Computed values

Calculations on Sc8LiMg3 [Cm] with r2SCAN yield a D<sub>calc</sub> of 2.572 g/cm^3, a mean nearest-neighbour distance of 3.119 angstrom, a cell parameter a of 6.820 angstrom, a lattice parameter b of 10.28 angstrom, a c lattice constant of 8.270 angstrom and a ∠(a, c) of the conventional cell of 101.9 degrees. With r2SCAN, we obtain for C2 Mo1 Sc2 [C2/c] a heat of formation of -0.63 eV/atom. With HSE03, we obtain for Fe1 La1 Mn1 Sn2 [I-4m2] (remark: not the ground state) a DOS within ~0.2 eV of E<sub>F</sub> of 0.350 states/eV per atom, an electron spin polarization in an energy window around E<sub>F</sub> of -45.91 % and a highest spin moment of any atom of 4.305 μ_B. With r2SCAN, we obtain for Bi1 O2 S1 Sc1 [P4mm] a heat of formation of -2.19 eV/atom. With HSE06, we obtain for Mo1 P2 Si2 Ta1 [P4mm] (remark: doubtful: it includes the strain energy of another functional's geometry) a heat of formation of -0.54 eV/atom. With HSE06, we obtain for Ba1 Ca1 O4 Sn1 [Cmcm] a lowest zone-centre optic mode frequency (negative when imaginary) of -158.8 cm-1. Experimentally, N1 Ti2 (I41/amd) has a volume of 12.58 Å³/atom (diffraction). With HSEsol, we obtain for N1 Ti2 [P-3m1] a volume of 11.9 Å^3/atom. Calculations on Hf1 N2 Zn1 [I4<sub>1</sub>/amd] with HSE06 yield a calculated minimum direct band gap of 2.402 eV.